At the PET-OMat-S (machine-learned potential) level, trigonal In3Al3Sb4As2 (P3m1) shows an elastic constant C44 of 21.35 GPa, a Poisson's ratio (Hill average) of 0.277, a Vickers hardness (empirical estimate) of 3.582 GPa, a longitudinal speed of sound in a polycrystal of 4.019 km/s, a transverse speed of sound in a polycrystal of 2.233 km/s and an elastic Debye temperature of 236.0 K.

According to SevenNet-0 (machine-learned potential), hexagonal Y3PdNiCuIn3 (P-6) has an elastic constant C44 of 17.66 GPa, a Poisson's ratio (Hill average) of 0.417, a longitudinal speed of sound in a polycrystal of 3.707 km/s, a transverse speed of sound in a polycrystal of 1.397 km/s and an elastic Debye temperature of 170.5 K.

At the EAM (force field) level, Ag3Ni (P4/mmm) shows an elastic constant C44 of 52.72 GPa, a Poisson's ratio (Hill average) of 0.353, a longitudinal speed of sound in a polycrystal of 3.988 km/s, a transverse speed of sound in a polycrystal of 1.900 km/s and an elastic Debye temperature of 253.1 K.

At the PET-MAD-S 1.6 (machine-learned potential) level, In4Al2N3As3 (P3m1) shows an elastic constant C44 of 30.25 GPa, a Poisson's ratio (Hill average) of 0.344, a longitudinal speed of sound in a polycrystal of 4.835 km/s, a transverse speed of sound in a polycrystal of 2.359 km/s and an elastic Debye temperature of 292.6 K.

According to rVV10, cubic Ir3Ge (Pm-3m) has an elastic constant C44 of 136.8 GPa, a Poisson's ratio (Hill average) of 0.317, a longitudinal speed of sound in a polycrystal of 4.655 km/s, a transverse speed of sound in a polycrystal of 2.410 km/s and an elastic Debye temperature of 325.1 K.

At the PET-OMAD-S (machine-learned potential) level, trigonal Sc2CuIn3 (P3m1) shows an elastic constant C44 of 49.45 GPa, a Poisson's ratio (Hill average) of 0.277, a longitudinal speed of sound in a polycrystal of 4.334 km/s, a transverse speed of sound in a polycrystal of 2.406 km/s and an elastic Debye temperature of 290.9 K.

According to DFT (PBEsol), rock-salt hafnium nitride (Fm-3m) has an elastic constant C44 of 123.2 GPa, a Poisson's ratio (Hill average) of 0.257, a longitudinal speed of sound in a polycrystal of 6.073 km/s, a transverse speed of sound in a polycrystal of 3.473 km/s and an elastic Debye temperature of 511.7 K. As measured, it has a C44 of 150 GPa (295 K, neutron scattering), a Poisson's ratio of 0.25 (cubic) and a Debye temperature of 421 K (B1, calorimetric, computed per mole of metal atoms only, low-temperature specific heat).

At the PET-OMat-S (machine-learned potential) level, tetragonal Pd2NiSn (P4/nmm) shows an elastic constant C44 of 66.41 GPa, a Poisson's ratio (Hill average) of 0.373, a longitudinal speed of sound in a polycrystal of 4.416 km/s, a transverse speed of sound in a polycrystal of 1.988 km/s and an elastic Debye temperature of 269.0 K.

At the SevenNet-0 (machine-learned potential) level, CdGa2O4 (R3m) shows an elastic constant C44 of 24.36 GPa, a Poisson's ratio (Hill average) of 0.402, a longitudinal speed of sound in a polycrystal of 5.627 km/s, a transverse speed of sound in a polycrystal of 2.276 km/s and an elastic Debye temperature of 335.2 K.

At the SevenNet-l3i5 (machine-learned potential) level, tetragonal PdPb3P4 (I-42m) shows an elastic constant C44 of 16.24 GPa, a Poisson's ratio (Hill average) of 0.421, a longitudinal speed of sound in a polycrystal of 3.892 km/s, a transverse speed of sound in a polycrystal of 1.435 km/s and an elastic Debye temperature of 161.0 K.

At the r2SCAN meta-GGA level, trigonal CoAu2In2 (P3m1) shows an elastic constant C44 of 40.41 GPa and a largest spin moment on one atom of 1.696 μB.

At the SevenNet-0 (machine-learned potential) level, Ta5BSn3 (P63/mcm) shows an elastic constant C44 of 24.29 GPa, a Poisson's ratio (Hill average) of 0.437, a longitudinal speed of sound in a polycrystal of 3.369 km/s, a transverse speed of sound in a polycrystal of 1.124 km/s and an elastic Debye temperature of 145.4 K.

At the PET-OMat-S (machine-learned potential) level, hexagonal ErCuGe (P6_3/mmc) shows an elastic constant C44 of 63.11 GPa, a Poisson's ratio (Hill average) of 0.233, a longitudinal speed of sound in a polycrystal of 4.374 km/s, a transverse speed of sound in a polycrystal of 2.580 km/s and an elastic Debye temperature of 320.6 K.

According to MACE-MPA-0 (machine-learned potential), rhombohedral MgNiC2O6 (R-3) has an elastic constant C44 of 51.46 GPa, a Poisson's ratio (Hill average) of 0.256, a longitudinal speed of sound in a polycrystal of 7.539 km/s, a transverse speed of sound in a polycrystal of 4.316 km/s and an elastic Debye temperature of 675.7 K.

According to SevenNet-0 (machine-learned potential), Ba2SrZr2HfO9 (P-3m1) has an elastic constant C44 of 95.60 GPa, a Poisson's ratio (Hill average) of 0.262, a longitudinal speed of sound in a polycrystal of 6.574 km/s, a transverse speed of sound in a polycrystal of 3.735 km/s and an elastic Debye temperature of 501.2 K.

According to PET-OMAD-S (machine-learned potential), rhombohedral Nb6W (R-3) has an elastic constant C44 of 34.40 GPa, a Poisson's ratio (Hill average) of 0.416, a longitudinal speed of sound in a polycrystal of 4.437 km/s, a transverse speed of sound in a polycrystal of 1.686 km/s and an elastic Debye temperature of 220.5 K.

At the PET-OMat-S (machine-learned potential) level, tetragonal Ir5Pd (P4/mmm) (in the Pt5Pd lattice) shows an elastic constant C44 of 125.4 GPa, a Poisson's ratio (Hill average) of 0.254, a longitudinal speed of sound in a polycrystal of 4.439 km/s, a transverse speed of sound in a polycrystal of 2.548 km/s and an elastic Debye temperature of 337.6 K.

According to PET-OMat-S (machine-learned potential), tetragonal Co4CdIn3 (P4/mmm) has an elastic constant C44 of 76.67 GPa, a Poisson's ratio (Hill average) of 0.314, a longitudinal speed of sound in a polycrystal of 4.438 km/s, a transverse speed of sound in a polycrystal of 2.311 km/s and an elastic Debye temperature of 310.6 K.

At the SevenNet-l3i5 (machine-learned potential) level, V3W2 (R-3m) shows an elastic constant C44 of 43.45 GPa, a Poisson's ratio (Hill average) of 0.408, a longitudinal speed of sound in a polycrystal of 4.887 km/s, a transverse speed of sound in a polycrystal of 1.929 km/s and an elastic Debye temperature of 267.1 K.

At the PET-MAD-S 1.6 (machine-learned potential) level, tetragonal V2Au3 (I4/mmm) shows an elastic constant C44 of 57.77 GPa, a Poisson's ratio (Hill average) of 0.342, a longitudinal speed of sound in a polycrystal of 3.998 km/s, a transverse speed of sound in a polycrystal of 1.959 km/s and an elastic Debye temperature of 261.5 K.

At the PET-OMat-S (machine-learned potential) level, rhombohedral Fe7Re6 (R-3m) shows an elastic constant C44 of 113.5 GPa, a Poisson's ratio (Hill average) of 0.284, a longitudinal speed of sound in a polycrystal of 5.271 km/s, a transverse speed of sound in a polycrystal of 2.893 km/s and an elastic Debye temperature of 414.6 K.

According to PET-OMat-S (machine-learned potential), tetragonal Co4Pt5In (P4/mmm) has an elastic constant C44 of 74.02 GPa, a Poisson's ratio (Hill average) of 0.324, a longitudinal speed of sound in a polycrystal of 4.227 km/s, a transverse speed of sound in a polycrystal of 2.155 km/s and an elastic Debye temperature of 295.7 K.

At the PET-OMat-S (machine-learned potential) level, tetragonal FeIr8 (I4/mmm) shows an elastic constant C44 of 246.3 GPa, a Poisson's ratio (Hill average) of 0.185, a longitudinal speed of sound in a polycrystal of 5.056 km/s, a transverse speed of sound in a polycrystal of 3.145 km/s and an elastic Debye temperature of 426.9 K.

According to SevenNet-l3i5 (machine-learned potential), tetragonal MnNi2Al3 (P4/mmm) (remark: not the ground state) has an elastic constant C44 of 91.01 GPa, a Poisson's ratio (Hill average) of 0.339, a longitudinal speed of sound in a polycrystal of 6.735 km/s, a transverse speed of sound in a polycrystal of 3.327 km/s and an elastic Debye temperature of 480.6 K.